Calculations on cubic BaZrO3 (space group Pm-3m) (+1% uniaxial strain along [111]) with HSE06@PBE yield a computed lowest direct bandgap of 5.191 eV. In the lab, unstrained BaZrO3 (cubic perovskite, Pm-3m) shows a smallest direct gap of 4.86 eV (UV-visible transmittance).
Calculations on HfSi4C5 (space group P3m1) (on the lattice of GeSi4C5) with LDA yield a computed lowest direct bandgap of 0.966 eV.
With HSE06@PBE, we obtain for monoclinic MgZn$_{2}$O$_{3}$ (space group Cm, No. 8) a computed lowest direct bandgap of 3.154 eV. Measurements on MgZn2O3 (alloy, P63mc) find a band gap of 3.99 eV (film, optical transmission).
Calculations on orthorhombic AgInClBr (space group Amm2, No. 38) (uniaxial ε_[100] = -1.5%, ε$_{⊥}$ = 0) with LDA (VWN) yield a computed lowest direct bandgap of 1.631 eV.
With r²SCAN, we obtain for a two-dimensional crystal of SnSSe (uniaxial strain of +1.2% parallel to the shortest primitive vector) a computed lowest direct bandgap of 1.740 eV.
Calculations on monoclinic In$_{2}$GeSiO$_{7}$ (space group Pm, No. 6) (at the lattice parameters of Y$_{2}$GeSiO$_{7}$) with HSE06@PBE yield a computed lowest direct bandgap of 3.123 eV.
With PBE0@PBE, we obtain for hexagonal WMoSe$_{4}$ (space group P$\bar{6}$m2, No. 187) ((0001) plane strained biaxially by +1.6%, remaining dimensions unchanged) a computed lowest direct bandgap of 2.471 eV. In experiments on unstrained WMoSe4 (alloy, P63/mmc), the smallest direct gap is 1.56 eV (optical absorption at room temperature).
Calculations on tetragonal ScInN$_{2}$ (space group P4/mmm, No. 123) (uniaxial [110] strain of +0.5%) with PBEsol yield a computed lowest direct bandgap of 0.854 eV.
With LDA, we obtain for trigonal CdZn$_{3}$O$_{4}$ (space group P3m1, No. 156) (remark: doubtful: the gap is so narrow that the bands may be crossed or inverted) a computed lowest direct bandgap of 0.143 eV. In the lab, CdZn3O4 (alloy, P63mc) shows a band gap of 2.46 eV (film, near-band-edge luminescence).
With r2SCAN0, we obtain for monoclinic PbMg$_{5}$S$_{3}$Se$_{3}$ (space group Cm, No. 8) a computed lowest direct bandgap of 4.103 eV.
With GW (G₀W₀@PBEsol), we obtain for cubic AlP (at the lattice parameters of GaP) a computed lowest direct bandgap of 3.997 eV. Measurements on unstrained AlP (zincblende, F-43m) find a smallest direct gap of 3.63 eV (4 K, optical).
Calculations on hexagonal Ga$_{2}$SeS (space group P$\bar{6}$m2, No. 187) (under 1 GPa) with HSEsol yield a computed lowest direct bandgap of 1.925 eV.
With HSE03, we obtain for beta-Ge3N4 (space group P63/m) a computed lowest direct bandgap of 3.065 eV.
Calculations on trigonal SnSi$_{4}$C$_{5}$ (space group P3m1, No. 156) ((0001) plane strained biaxially by -3.6%, remaining dimensions unchanged) with HSE06 yield a computed lowest direct bandgap of 2.955 eV.
With HSE06, we obtain for cubic ZrO$_{2}$ a computed lowest direct bandgap of 5.349 eV. Experimentally, ZrO2 (monoclinic, P21/c) has a smallest direct gap of 5.3 eV (electron energy loss spectroscopy).
With PBEsol, we obtain for rhombohedral MgZn$_{4}$O$_{5}$ (space group R$\bar{3}$m, No. 166) ((0001) in-plane biaxial strain of -1%) a computed lowest direct bandgap of 1.357 eV. Measurements on Zn0.8Mg0.2O (alloy, Fm-3m) find a smallest direct gap of 4.73 eV (film, abstract says band gap).
Calculations on tetragonal ZrS$_{2}$ (space group P4$_{2}$/nmc, No. 137) with HSE06@PBE yield a computed lowest direct bandgap of 2.011 eV.
With PBE0@PBE, we obtain for tetragonal GeF$_{2}$ (space group P4$_{2}$/mnm, No. 136) a computed lowest direct bandgap of 4.939 eV.
Calculations on rhombohedral SiC (space group R$\bar{3}$m, No. 166) with PBE yield a computed lowest direct bandgap of 1.800 eV. In experiments on SiC (cubic, F-43m), the smallest direct gap is 6.0 eV (300 K).
Calculations on MgZnO2 (space group P4/mmm) with r²SCAN yield a computed lowest direct bandgap of 3.265 eV. As measured, MgZnO2 (alloy, P63mc) has a band gap of 4.5 eV (film).
With r²SCAN, we obtain for hexagonal WS$_{2}$ (space group P6$_{3}$/mmc, No. 194) ((0001) plane strained biaxially by +3%, remaining dimensions unchanged) a computed lowest direct bandgap of 1.567 eV. When unstrained WS2 (P63/mmc) is measured, the smallest direct gap is 1.97 eV (spectroscopic ellipsometry).
With HSEsol, we obtain for a two-dimensional crystal of BiGe$_{2}$SbS$_{5}$ (under an in-plane biaxial strain of +2.25%) a computed lowest direct bandgap of 1.122 eV.
Calculations on a two-dimensional crystal of PbF$_{2}$ with PBE yield a computed lowest direct bandgap of 4.658 eV.
Calculations on KBiF6 (space group P42/mcm) with HSE06@PBE yield a computed lowest direct bandgap of 5.223 eV.
Calculations on cubic LiGaC (space group F$\bar{4}$3m, No. 216) with HSE06 yield a computed lowest direct bandgap of 2.636 eV.
Calculations on rhombohedral ScIn$_{3}$O$_{6}$ (space group R3, No. 146) ((0001) in-plane biaxial strain of +0.8%) with PW91 yield a computed lowest direct bandgap of 2.093 eV.
With GFN1-xTB (tight binding), we obtain for gamma-CuBr (space group F$\bar{4}$3m, No. 216) a computed lowest direct bandgap of 2.183 eV. When it is measured, the band gap is 3.0 eV (approximate).
With HSE06, we obtain for wurtzite InAs (space group P63mc) a computed lowest direct bandgap of 0.516 eV. In the lab, InAs (wurtzite, P63mc) shows a band gap of 0.48 eV (nanostructure, 10 K, polarized photocurrent spectroscopy).
With HSE06+D3(BJ), we obtain for GeSi3O8 (space group Cmmm) (-1.5% uniaxial strain along [010]) a computed lowest direct bandgap of 5.745 eV.
Calculations on Ta2O5 (space group C2/m) with LDA yield a computed lowest direct bandgap of 3.244 eV. As measured, Ta2O5 (Amm2) has a band gap of 4.0 eV (powder, diffuse reflectance).
With PBEsol, we obtain for triclinic TiSi$_{2}$GeO$_{8}$ (space group P$\bar{1}$, No. 2) (under 12 GPa) a computed lowest direct bandgap of 1.744 eV.
Calculations on monoclinic TaNbO$_{5}$ (space group P2/m, No. 10) ((100) in-plane biaxial strain of -1%) with PBEsol yield a computed lowest direct bandgap of 2.720 eV.